{"compound": "Cr2HfZrN4", "space_group": "Cmmm", "system": "-4.5% biaxial strain in the (001) plane, other dimensions held", "method": "SCAN", "magnetic moment [μB/atom]": 0.64}
{"compound": "In4GaSbAs4", "space_group": "I-4m2", "method": "DFT (PBE)", "calculated band gap [eV]": 0.00}
{"compound": "rock salt GaP", "method": "r2SCAN meta-GGA", "volume [Å³/atom]": 16.7, "experiment": "GaP (F-43m): volume 20.24 Å³/atom (diffraction)"}
{"compound": "intermetallic AuCuBi", "space_group": "P4/nmm", "method": "DFT (PBE)", "volume [Å³/atom]": 20.9}
{"compound": "cinnabar HgTe", "space_group": "P3121", "method": "DFT-LDA", "lowest optical phonon at the zone centre (negative if imaginary) [cm⁻¹]": 25.51}
{"compound": "ordered Ba0.75Sr0.25O", "space_group": "Pm-3m", "method": "HSE06 hybrid DFT", "calculated smallest direct gap [eV]": 3.513}
{"compound": "wurtzite GaN", "system": "pressure: 1.5 GPa", "method": "r2SCAN+rVV10", "calculated smallest direct gap [eV]": 2.405, "experiment": "GaN (2H, P63mc) at ambient pressure: band gap 3.4 eV"}
{"compound": "CsBiO3 (cesium bismuth oxide)", "space_group": "Pm-3m", "method": "PW91", "volume [Å³/atom]": 17.1}
{"compound": "BiOF", "space_group": "R-3m", "system": "(0001) biaxial strain, ε_∥ = -3.6%, ε_⊥ = 0", "method": "DFT (PBEsol)", "remark": "without LO-TO splitting", "highest zone-center phonon [cm-1]": 475}
{"compound": "intermetallic TiCu", "space_group": "R-3m", "method": "DFT (PBEsol)", "volume [Å³/atom]": 13.8, "experiment": "TiCu (P4/mmm): volume 14.08 Å³/atom (diffraction)"}
{"compound": "Ti2NbVN4 (titanium niobium vanadium nitride)", "space_group": "C2/m", "system": "biaxially strained by +0.8% in the (100) plane", "method": "GFN1-xTB (tight binding)", "energy relative to the unstrained cell [meV/atom]": 1.507, "mean in-plane stress, positive in tension [GPa]": 3.340}
{"compound": "Co4NbZrSi4 (cobalt niobium zirconium silicide)", "space_group": "C2/m", "method": "MACE-MPA-0 (machine-learned potential)", "formation energy [eV/atom]": -0.69}
{"compound": "rosiaite-type PbSb2O6", "method": "r2SCAN meta-GGA", "calculated smallest direct gap [eV]": 2.925}
{"compound": "MgCd3S2Se2", "space_group": "P3m1", "method": "DFT (PBEsol)", "lattice constant a [Å]": 4.196, "lattice constant c [Å]": 13.61, "density [g/cm³]": 4.670, "mean distance to the nearest neighbour [Å]": 2.535}
{"compound": "intermetallic PdInSn", "space_group": "Amm2", "method": "PET-OMat-S (machine-learned potential)", "remark": "without LO-TO splitting", "highest zone-center phonon [cm-1]": 137}
{"compound": "LaYScAlO6", "space_group": "R3", "system": "(10-10) biaxial strain, ε_∥ = +2.4%, ε_⊥ = 0", "method": "r2SCAN meta-GGA", "energy relative to the unstrained cell [meV/atom]": 14.70, "mean in-plane stress, positive in tension [GPa]": 8.256}